Simulation summary

Within DFT-HSE06, the neutral O vacancy (V$_{\mathrm{O}}$) in Sn$_2$OF$_2$ [C2/m] (supercell size: 30 atoms) is found to have a theoretical largest E$_g$ near the Fermi energy of 1.853 eV and a theoretical energy gap between occupied and unoccupied states of 1.853 eV. MgGa$_2$HfO$_6$ (magnesium gallium hafnium oxide) [R3] was studied in optPBE-vdW, where its theoretical largest E$_g$ near the Fermi energy equals 3.779 eV and its theoretical energy gap between occupied and unoccupied states equals 3.779 eV. Within r2SCAN+D3(BJ), La on the Y site (La$_{\mathrm{Y}}$) (site 2 of 2) in YHBrI [P$\bar{6}$m2] (substituted fraction x = 1/8) is found to have a theoretical largest E$_g$ near the Fermi energy of 3.429 eV and a theoretical energy gap between occupied and unoccupied states of 3.429 eV. The neutral O self-interstitial (O$_{\mathrm{i}}$) in Cs$_2$ZrO$_3$ (cesium zirconium oxide) [Cmcm] (supercell size: 36 atoms) was studied in DFT-PBEsol, where its theoretical largest E$_g$ near the Fermi energy equals 3.808 eV and its theoretical energy gap between occupied and unoccupied states equals 3.808 eV. AgCNS [Pnnm] was studied in vdW-DF-cx, where its theoretical largest E$_g$ near the Fermi energy equals 2.390 eV and its theoretical energy gap between occupied and unoccupied states equals 2.390 eV. Measurements on AgCNS (C2/c) find a band gap of 3.4 eV (powder, nanostructure, diffuse reflectance). ordered KTa$_{0.5}$Nb$_{0.5}$O$_3$ [Cm] was studied in DD-PBE0, where its theoretical largest E$_g$ near the Fermi energy equals 3.897 eV and its theoretical energy gap between occupied and unoccupied states equals 3.897 eV. Measurements on KTa0.5Nb0.5O3 (alloy) find a band gap of 3.6 eV. Ga$_2$SSe$_2$ [I4$_1$md] was studied in DD-r2SCANH, where its theoretical largest E$_g$ near the Fermi energy equals 3.428 eV and its theoretical energy gap between occupied and unoccupied states equals 3.428 eV. A neutral S-on-Se antisite (site 3 of 3) in Cd3ZnSSe3 [Pm] (32-atom cell) was studied in DFT-HSE06, where its theoretical largest E$_g$ near the Fermi energy equals 1.660 eV and its theoretical energy gap between occupied and unoccupied states equals 1.660 eV. Within DFT-HSE06, the neutral Lu self-interstitial (Lu$_{\mathrm{i}}$) in La$_2$YLuO$_6$ (lanthanum yttrium lutetium oxide) [R3] (supercell size: 30 atoms) (remark: doubtful: the cell, or its vacuum, may be too small for this result) is found to have a theoretical largest E$_g$ near the Fermi energy of 3.240 eV. Th2N2S [P-3m1] was studied in DFT-HSE06, where its theoretical largest E$_g$ near the Fermi energy equals 2.454 eV and its theoretical energy gap between occupied and unoccupied states equals 2.454 eV. Within DSH, Ga on the In site (Ga$_{\mathrm{In}}$) in BaInSnH (barium indium tin hydride) [P3m1] (Ga doping level: 25%) is found to have a theoretical largest E$_g$ near the Fermi energy of 0.748 eV and a theoretical energy gap between occupied and unoccupied states of 0.748 eV. Within MVS, Bi substituting for S (site 1 of 2) in Cu2CdSiS3Te [Cm] (1 in 12) is found to have a theoretical largest E$_g$ near the Fermi energy of 0.426 eV and a theoretical energy gap between occupied and unoccupied states of 0.426 eV. Within DFT-HSE06, Cs$_2$PdTe$_2$ (cesium palladium telluride) [Pbam] is found to have a theoretical largest E$_g$ near the Fermi energy of 1.689 eV and a theoretical energy gap between occupied and unoccupied states of 1.689 eV. Zr substituting for Bi in a sheet of Bi2Sb2S3Te3 (1 in 4) was studied in DFT-HSE06, where its theoretical largest E$_g$ near the Fermi energy equals 0.620 eV and its theoretical energy gap between occupied and unoccupied states equals 0.000 eV. SnHfS$_2$Se$_2$ [P$\bar{3}$m1] was studied in HSE06+D3(BJ), where its theoretical largest E$_g$ near the Fermi energy equals 0.895 eV and its theoretical energy gap between occupied and unoccupied states equals 0.895 eV. Within vdW-DF2, Bi on the Sn site (Bi$_{\mathrm{Sn}}$) in AgGaSnS$_4$ (silver gallium tin sulfide) [I$\bar{4}$] (substituted fraction x = 1/5) is found to have a theoretical largest E$_g$ near the Fermi energy of 0.955 eV and a theoretical energy gap between occupied and unoccupied states of 0.136 eV.